Computed values

r2SCAN+rVV10 predicts that LiVO2 (Fd-3m) has a magnetization M of 0.00 μB per atom.
r2SCAN+U gives LiFeSiO4 (Pna21) an average volume per atom of 12.2 A^3/atom.
r2SCAN+rVV10 gives CsCuCl3 (P212121) a volumetric mass density of 3.34 g/cm³, a formation energy ΔE_cp relative to the most competing phases of 83 meV atom⁻¹ and a cohesive energy of 3.16 eV/atom.
r2SCAN meta-GGA gives GdIr4Zn (Cmmm) a magnetization M of 1.08 μB per atom.
r2SCAN meta-GGA predicts that KYbMg2O4 (P4/mmm) has a calculated energy band gap of 0.95 eV.
r2SCAN meta-GGA gives LaIrO3 (Pnma) a magnetization M of 0.00 μB per atom.
r2SCAN meta-GGA gives Cs2NaRuF6 (Fm-3m) an enthalpy of formation of -2.65 eV/atom.
HSE06 hybrid DFT gives Ag2PbGeSe4 (I222) a calculated energy band gap of 0.69 eV.
r2SCAN meta-GGA gives Sc3Hg4C (Immm) a calculated energy band gap of 0.00 eV.
r2SCAN meta-GGA predicts that Mg2ZnP2 (P-3m1) has an enthalpy of formation of -0.62 eV/atom.
HSE06 hybrid DFT gives RuSi4P4 (P21) a calculated energy band gap of 1.80 eV. Measurements on RuSi4P4 (P1) find a band gap of 1.9 eV (powder, diffuse reflectance).
GGA-PBE predicts that Ta3Rh2Si3 (Cmcm) has a magnetization M of 0.00 μB per atom.
r2SCAN meta-GGA predicts that MgCu2Si2 (I4/mmm) has a shear modulus G of 32 GPa and an E of 87 GPa.
G0W0 from r2SCAN gives KNaAl2H8 (R-3) a calculated spin-orbit-corrected G0W0 minimum direct gap of 8.30 eV and a calculated difference between the direct and fundamental band gaps (G0W0+SOC) of 0.16 eV.
GGA-PBE predicts that Ag3Zr2F14 (C2/m) has a largest atomic magnetic moment of 0.55 Bohr magnetons, a spontaneous magnetization of 0.00 T and a min(E_non-FM) − E_FM of -15 meV per magnetic atom.
r2SCAN+U predicts that manganese(II) oxide (Pm) has a magnetization M of 0.00 μB per atom.